Calculated properties

| Formula | Space group | Case | measured | Theory | Remark | Cell volume per atom [Å³ per atom] |
|---|---|---|---|---|---|---|
| cubic Ba2BiTaO6 | Fm-3m | +2% uniaxial strain along [001] | - | PET-OMat-S (machine-learned potential) | - | 17 |
| BiNbTe₄ | Imma, #74 | - | - | GGA-PBEsol | - | 32 |
| hexagonal cadmium selenide | - | - | volume = 28.05 Å³/atom (diffraction) | LDA | - | 27 |
| WHfCSi | R3m, #160 | - | - | GGA-PBEsol | - | 14 |
| GeSb2S4 | I-4m2 | - | - | optB88-vdW | - | 24 |
| AlTaO₄ (aluminum tantalate) | P4̄m2, #115 | at 12 gigapascals | AlTaO4 (C2/m) at ambient pressure: volume = 11.73 Å³/atom (diffraction) | GGA-PBE | - | 10 |
| α-Sr₃P₂O₈ | - | uniaxially strained by +1% along [112̄0] | unstrained Sr3P2O8 (R-3m): volume = 12.76 Å³/atom (300 K, diffraction) | GGA-PBEsol | - | 13 |
| CaF2 | Fm-3m | +0.5% biaxial strain in the (001) plane | unstrained CaF2 (Fm-3m): volume = 13.59 Å³/atom (diffraction) | PET-MAD-S 1.6+D3(BJ) (machine-learned potential) | - | 13 |
| Al₂B₄N₅Sb | Cm, #8 | - | - | rev-vdW-DF2 | doubtful: the cells may differ in a second way, such as a distortion that only some of them made, so their differences needn't come from the stated change | 10 |
| RhCu | Pm-3m | at 12 GPa | - | r²SCAN | - | 12 |
| PdNi3Si4 | Pm | +0.75% biaxial strain in the (100) plane | - | GFN1-xTB (tight binding) | doubtful: it relaxed to a cell whose proportions differ from the given one's by over 8% | 14 |
| YInN₂ | P3m1, #156 | - | - | LDA | - | 16 |
| FePtNi₂ | Pmm2, #25 | uniaxially strained by +0.75% along [100] | - | SevenNet-l3i5 (machine-learned potential) | - | 12 |
| ordered LiTa₀.₅Nb₀.₅O₃ | R3, #146 | +2.4% equibiaxial strain in (0001) | - | GGA-PBE | - | 11 |
| Gd₂Mn₁₇C₃ | R3̄m, #166 | - | - | PBE+U | - | 12 |
| PbSiO₄ | F4̄3m, #216 | - | - | r²SCAN | - | 24 |
| CaAl2HfO6 | Imm2 | - | - | SevenNet-l3i5 (machine-learned potential) | - | 10 |
| In4Al3P7 | R3m | - | - | GGA-PBE | - | 24 |
| Cr3Si-type trimolybdenum silicide | - | -1% equibiaxial strain in (110) | unstrained Mo3Si (Pm-3n): volume = 14.64 Å³/atom (diffraction) | GGA-PBE | - | 15 |
| chalcopyrite silver gallium selenide | I4̄2d, #122 | -1.2% equibiaxial strain in (001) | unstrained AgGaSe2 (I-42d): volume = 24.26 Å³/atom (diffraction) | CHGNet 0.3.0 (machine-learned potential) | - | 26 |
| ordered In₀.₅Ga₀.₅P₀.₇₅Sb₀.₂₅ | Amm2, #38 | +3% equibiaxial strain in (010) | - | MACE-MPA-0 (machine-learned potential) | - | 27 |
| ordered Ta₀.₅Nb₀.₅N | C2/m, #12 | uniaxially strained by -0.8% along [100] | - | GGA-PBE | - | 11 |
| Tl5Te3 | I4/mcm | - | volume = 31.44 Å³/atom (diffraction) | GGA-PBEsol | - | 31 |
| ordered PbSe₀.₅S₀.₅ | P4mm, #99 | - | - | rev-vdW-DF2 | - | 28 |